Calculated properties

Within r2SCAN, cubic Ti₃ZnO (titanium zinc oxide) [Pm3̄m, no. 221] is found to have a total magnetic moment per atom of 0.0 μ_B/atom.

Within r2SCAN, chalcopyrite copper aluminum ditelluride is found to have a BTE-calculated LTC along the a axis at 300 K using r2SCAN of 9.80 W m⁻¹ K⁻¹, a lattice contribution to the thermal conductivity along b at 300 K (Boltzmann transport, r2SCAN meta-GGA) of 9.80 W m⁻¹ K⁻¹, a lattice thermal conductivity κ_L in the c direction at 300 K from the phonon BTE with the r2SCAN functional of 9.70 W m⁻¹ K⁻¹, a κ-weighted median phonon MFP (r2SCAN, BTE, 300 K) of 149.8 nm, an isotopically pure average lattice thermal conductivity at 300 K (r2SCAN, BTE) of 10.00 W m⁻¹ K⁻¹ and a four-phonon contribution to the total scattering rate of heat-carrying phonons at 300 K (BTE, r2SCAN) of 16.3 %. In the lab, it shows a thermal conductivity of 0.0325 W/(cm K) (chalcopyrite) and a thermal conductivity of 0.032 W/(cm K) (chalcopyrite).

Within strained cells' stresses (r²SCAN+rVV10), Sr4TiN4 [P-1] is found to have a longitudinal modulus used as AMSET input of 128 GPa.

Within r2SCAN, tetragonal Mn-Ga-Al compound Mn₄GaAl₅ [P4/mmm, no. 123] is found to have a width of the hyperbolic energy window of 0.00 eV, a chroma in the L*a*b* color space of 2, a lightness L* of 80.9, an a* value of 1, a CIE 1976 colour parameter b* of 1 and a lowest plasma energy ħω_p over all polarisations of 2.48 eV.

Within r2SCAN, hexagonal TlSc₄N₃ (thallium scandium nitride) [P6₃/mmc, no. 194] is found to have a V/N of 14 Å³ per atom.

Within r²SCAN+U, rhombohedral Ba₃NiO₄ (barium nickel oxide) [R3̄, no. 148] is found to have a shear modulus μ of 34 GPa and a tensile modulus of 90 GPa.

Within r2SCAN, the (100) surface of Ga2TeSe2 [I41md] is found to have a surface formation energy of 0.5 J/m2.

Within r2SCAN, L12 MnPd3 [Pm-3m] (remark: the magnetic order is undecided) is found to have a largest local moment of 4.18 μ_B, a volume magnetization μ_0M of 0.00 T, a magnitude of the spin polarisation of the Fermi-level density of states of 0.00 % and a FM stabilisation energy against the most favourable competing order of -4 meV per magnetic atom. Measurements on MnPd3 (I4/mmm) find an ordered moment of 4 μB (powder, for Mn, neutron diffraction).

orthorhombic NaAgCd₂F₆ (sodium silver cadmium fluoride) [Pmc2₁, no. 26] was studied in r²SCAN+rVV10, where its formation enthalpy equals -2.3 eV per atom.

Sc6GeSe5 [C2/m] was studied in PBEsol, where its V/N equals 20 Å³ per atom.

NaNi3S3 [P63/m] was studied in r²SCAN+rVV10, where its shear modulus μ equals 19 GPa and its tensile modulus equals 50 GPa.

Within optB86b-vdW, orthorhombic La₃B₂N₄ [Immm, no. 71] is found to have a total magnetic moment per atom of 0.0 μ_B/atom.